Computed values

1. SnCsS<sub>3</sub>(110) surface (P-1), 7.2 Å film: HSE06 computed band gap 3.2 eV; vs experiment: bulk SnCsS3 (triclinic, P-1): band gap = 2.44 eV
2. delafossite AgAlO2 (R-3m): TASK computed band gap 2.3 eV; vs experiment: band gap = 3.2 eV (3-layer polytype, powder, diffuse reflectance)